First-principles data

BaIn2Ga (space group Amm2), (010) surface, 12.6 Å film
functional: r2SCAN+SOC
work function: 3.40 eV

CuRuSr2O6 (space group R3, no. 146)
functional: HSE
remark: doubtful
maximum site-projected spin moment: 1.895 μB

VPtGa (space group I4mm), neutral Ga vacancy, 27-atom cell, from the pure elements
functional: BEEF-vdW
remark: doubtful: it includes the strain energy of another functional's geometry
formation energy: 1.04 eV

AgCd2AlSe4 (space group I-42m), (100) surface, 12.0 Å film
functional: GGA-PBEsol
computed VBM–CBM gap: 0.99 eV

Cd3SSeTe (space group P63mc), (10-10) surface, 11.3 Å film
functional: HSE
computed smallest valence-to-conduction band gap at the same k-point: 1.603 eV

SnGe2SSe5 (space group Cm, no. 8)
functional: r2SCAN+D3(BJ)
cell volume per atom: 23.6 Å³/atom

Sb4Te2S (space group R-3m, no. 166), neutral point defect V_S, 28-atom cell
functional: HSE06+D3(BJ)
computed gap between the highest occupied and lowest unoccupied levels: 0.000 eV

δ-Ni2Al3, point defect Bi_Ni, 1 in 12
functional: HSE
ΔE_sub: 4.28 eV

SnCd2S2Se (space group P3m1, no. 156), neutral point defect S_Sn, 24-atom cell
functional: rev-vdW-DF2
computed gap between the highest occupied and lowest unoccupied levels: 0.043 eV

Zn3MgS2Se2 (space group R3m, no. 160), neutral point defect Zn_i, 32-atom cell
functional: HSE
computed largest energy gap near the Fermi level: 1.074 eV
computed gap between the highest occupied and lowest unoccupied levels: 0.594 eV

Cs3BAs2 (space group C2/c, no. 15)
functional: HSE
computed smallest valence-to-conduction band gap at the same k-point: 2.289 eV

CoCaOS (space group Cmc21, no. 36), neutral point defect Co_i, 32-atom cell, from the pure elements
functional: HSE
formation energy: 2.15 eV

Mo6W5V (space group Immm, no. 71), neutral point defect v_Mo (next to 1 V and 7 W), 24-atom cell, from the pure elements
functional: r2SCAN+SOC
remark: doubtful: it includes the strain energy of another functional's geometry
formation energy: 3.77 eV

(110)-oriented Mo2VNb surface (space group Fm-3m, no. 225), 4.4 Å film
functional: HSE
average DOS within approximately ±0.2 eV of the Fermi level: 0.806 states/eV per atom

δ-Pd2Al3 (space group P-3m1), Y substituting for Pd, 1 in 18
functional: vdW-DF-C09
average DOS within approximately ±0.4 eV of the Fermi level: 0.262 states/eV per atom

Co2AgSn4 (space group R-3m)
functional: r²SCAN
E_form: 0.08 eV/atom

NbRu2Cu (space group P4/mmm), Fe substituting for Ru, 1 in 16
functional: r²SCAN
spin polarization ratio near the Fermi energy: -4.76 %
M_tot per cell: 8.632 μB
maximum site-projected spin moment: 2.873 μB

Ni6PtCo2Fe3 (space group Pmm2, no. 25)
functional: r²SCAN
lattice parameter along the a axis: 3.556 Å
b lattice parameter: 3.587 Å
lattice constant c: 10.67 Å

CuPdV3 (space group I4mm, no. 107)
functional: r2SCAN+SOC
average DOS within approximately ±0.2 eV of the Fermi level: 0.830 states/eV per atom

SrIr2Ge2 (space group I4/mmm), (100) surface, 4.2 Å film
functional: PET-OMAD-S (machine-learned potential)
specific surface energy: 1.42 J/m²

Rh6ScAs4 (space group P-6m2, no. 187), neutral point defect V_As (9-fold site), 33-atom cell
functional: r²SCAN
mean outward NN displacement Δr around the defect: -0.096 Å
largest displacement of a host atom: 0.238 Å

(11-20)-oriented NiFe2Mn surface (space group P3m1, no. 156), 7.3 Å film
functional: vdW-DF-cx
remark: doubtful: it includes the strain energy of another functional's geometry
specific surface energy: 2.33 J/m²

Ir2RuNb (space group P4/mmm, no. 123), point defect Co_Ir, 1 in 16
functional: HSE
average DOS within approximately ±0.4 eV of the Fermi level: 0.482 states/eV per atom

PtAgO2 (space group C2/m), (010) surface, 7.7 Å film
functional: optB86b-vdW
work function: 5.42 eV

TaTiN (space group P3m1, no. 156)
functional: DFT-LDA
average DOS within approximately ±0.4 eV of the Fermi level: 0.355 states/eV per atom

AgInS2 (space group Pna21), (100) surface, 10.5 Å film
functional: HSE
computed VBM–CBM gap: 1.86 eV
experiment: bulk AgInS2 (Pna21): band gap 2.01 eV (10 K, photoluminescence)

Y3Sn7 (space group Cmmm)
functional: r²SCAN
lattice parameter along the a axis: 4.381 Å
b lattice parameter: 26.82 Å
lattice constant c: 4.435 Å
volumetric mass density: 6.995 g cm⁻³
average nearest-neighbor distance: 3.100 Å
minimum interatomic distance: 2.961 Å

ScNi5Al4 (space group P4/mmm), (110) surface, 8.2 Å film
functional: SG4
average DOS within approximately ±0.2 eV of the Fermi level: 0.552 states/eV per atom

(100)-oriented AuKTe2 surface (space group P4/mbm, no. 127), 8.0 Å film
functional: HSE
specific surface energy: 0.11 J/m²

TaLi3O4 (space group I-43m, no. 217)
functional: r²SCAN
electron effective mass m*: 1.36 m₀

SnCuYS3 (space group Ama2, no. 40)
functional: MACE-MPA-0 (machine-learned potential)
cell volume per atom: 22.3 Å³/atom

PdPt4La (space group P-6m2, no. 187), point defect Li_Pd, 1 in 6
functional: GGA-PBEsol
average DOS within approximately ±0.4 eV of the Fermi level: 0.644 states/eV per atom